Simulation summary

compound & symmetry & system & method & remark & result & experiment \\
\hline
CuAg3Br4 & P-43m & - & PET-MAD-S 1.6+D3(BJ) (machine-learned potential) & - & V/N 27.6 Å³ per atom & - \\
AlCl3 (aluminium chloride) & C2/m & neutral vacant chlorine site (VCl) (site 2 of 2), (001)-oriented, in-plane biaxial strain of +2.4%, supercell size 32 atoms & PBE+D3(BJ) & - & avg. 1NN radial relaxation around the defect (+ outward, − inward) -0.003 angstrom; maximum atomic displacement in the host lattice 0.162 angstrom & - \\
Ti3C2Si MAX phase & - & neutral vacant carbon site (VC), 48-atom supercell & DFT-PBEsol & - & avg. 1NN radial relaxation around the defect (+ outward, − inward) 0.058 angstrom; maximum atomic displacement in the host lattice 0.068 angstrom & - \\
Ti4NbRu5 & P4/m & (101) surface, 8.4 Å film & DFT-PBEsol & - & calculated Eg 0.00 eV & - \\
Ba2YInSe5 & Cmc21 & - & PET-MAD-S 1.6 (machine-learned potential) & - & V/N 30.4 Å³ per atom & volume = 29.37 Å³/atom (153 K, diffraction) \\
SnGeSb2Te5(010) surface & Cm & d_slab = 12.4 Å & DFT-PBE & - & E_vac − E_CBM 4.01 eV & - \\
Hf2ZrS5Te & Cm & - & PBE+D3(BJ) & - & unit-cell edge length a 13.61 angstrom; unit cell dimension b 3.655 angstrom; lattice parameter c 8.727 angstrom; ρ 5.852 g/cm3; mean NN distance 2.563 angstrom; β angle of the conventional unit cell 105.8 ° & - \\
Sr2AlTaO6 (strontium aluminum tantalate) & P4/mcc & - & SevenNet-l3i5 (machine-learned potential) & - & bulk modulus 166 GPa & - \\
Mg3Zn3GaAl3O12 & Cm & - & r²SCAN+D3(BJ)-ATM & doubtful: it includes the strain energy of another functional's geometry & formation energy per atom -2.53 eV/atom & - \\
Bi2FeAlO6 & R3 & tin replacing bismuth (SnBi) (site 2 of 2), 1 in every 8 substituted & DFT-r2SCAN & not the ground state & unit-cell edge length a 5.466 angstrom; lattice parameter c 13.58 angstrom; mean dopant-site bond length (CN = 6) 2.166 angstrom; relative variation of the volume per atom -1.034 % & - \\
CoPdNi(110) surface & I4mm & d_slab = 3.7 Å & DFT-PBE & doubtful: it includes the strain energy of another functional's geometry & surface formation energy 2.13 J/m2 & - \\
GaS (gallium(II) sulfide) & P63mc & two-dimensional (2D) nanosheet, 3 monolayers & MS2 & - & VBM depth below vacuum 5.96 eV & GaS (P63/mmc): ionisation energy = 6.5 eV \\
TiNbO4(100) surface & I-4m2 & d_slab = 7.8 Å & DFT-PBEsol & - & WF 3.86 eV & - \\
TiS2 (titanium(IV) sulfide) & P-3m1 & two-dimensional (2D) nanosheet, 2 monolayers & DFT (LDA) & - & WF 6.06 eV & - \\
BaCuInH6 & F-43m & - & PBE+D4 & doubtful: it includes the strain energy of another functional's geometry & formation energy per atom -0.02 eV/atom & - \\
Y2ScGaN4(11-20) surface & R3m & d_slab = 4.9 Å & r²SCAN+rVV10 & - & E_vac − E_CBM 2.79 eV & - \\
MoReS4 & Cm & two-dimensional (2D) nanosheet, 2 monolayers & PBE+D3(BJ) & - & cleaving energy 0.59 J/m2 & - \\
Pb3Ti2SnO9 & P4mm & neutral hydrogen interstitial (H_{i}), 30-atom supercell & DFT-HSE06 & - & calculated ε(lowest unoccupied) − ε(highest occupied) 0.784 eV; net spin magnetic moment per cell 1 Bohr magnetons; highest spin moment of any atom 0.251 Bohr magnetons & - \\
MoReS3Te & P3m1 & neutral interstitial tellurium (Te_{i}), 24-atom supercell & PBE+D3(BJ) & - & average DOS within approximately ±0.4 eV of the Fermi level 0.227 states/eV per atom & - \\
Al2In2BP5 & Cm & - & DFT-PBE & - & electron effective mass 0.47 mₑ & - \\
Pb3SnTeS3 & P4/mmm & - & MACE-MPA-0 (machine-learned potential) & - & V/N 28.7 Å³ per atom & - \\
GeSi5N8 & Pm & neutral Si-on-N antisite (site 8 of 8), 28-atom cell & DFT-PBEsol & - & net spin magnetic moment per cell 0.999 Bohr magnetons; highest spin moment of any atom 0.230 Bohr magnetons & - \\
PdNiGe & Pmn21 & neutral germanium-on-palladium antisite (GePd) (site 1 of 2), 24-atom supercell & DFT-PBEsol & - & average DOS within approximately ±0.4 eV of the Fermi level 0.434 states/eV per atom & - \\
BiSbTe3 & R3m & two-dimensional (2D) nanosheet, 2 monolayers & r²SCAN+rVV10 & doubtful & E_vac − E_CBM 4.39 eV & - \\
CdHgSeTe(11-20) surface & P3m1 & d_slab = 6.8 Å & DFT-r2SCAN & - & E_vac − E_CBM 4.15 eV & - \\
Cd2Zn4S3Te3 & Cm & neutral vacant tellurium site (VTe) (site 1 of 3), 36-atom supercell & PBE0@PBE & - & calculated largest spacing between adjacent energy levels near the Fermi level 2.646 eV; calculated ε(lowest unoccupied) − ε(highest occupied) 2.646 eV & - \\
WSSe & Pm & - & r²SCAN+D3(BJ) & - & calculated largest spacing between adjacent energy levels near the Fermi level 1.007 eV; calculated ε(lowest unoccupied) − ε(highest occupied) 1.007 eV & WSSe (P3m1): optical gap = 1.89 eV (film, 1 layer, 4 K, reflectance contrast and photoluminescence) \\
CdSb-type zinc monoantimonide(010) surface & - & d_slab = 11.7 Å & DFT (LDA) & - & E_vac − E_CBM 4.18 eV & - \\
TaAl & Cmmm & (010) surface, 10.5 Å film & DFT (LDA) & - & average DOS within approximately ±0.2 eV of the Fermi level 0.609 states/eV per atom & - \\
WVS4 & C2/m & - & PBE+D3(BJ) & - & formation energy per atom -0.97 eV/atom & - \\
Ti4Al2CN(11-20) surface & P-3m1 & d_slab = 6.1 Å & DFT-r2SCAN & doubtful: it includes the strain energy of another functional's geometry & surface formation energy 2.41 J/m2 & - \\
Ag2InGaTe4 & I-4 & cadmium replacing gallium (CdGa), 1 in every 4 substituted & DFT (LDA) & doubtful & energy of substitution 0.31 eV & - \\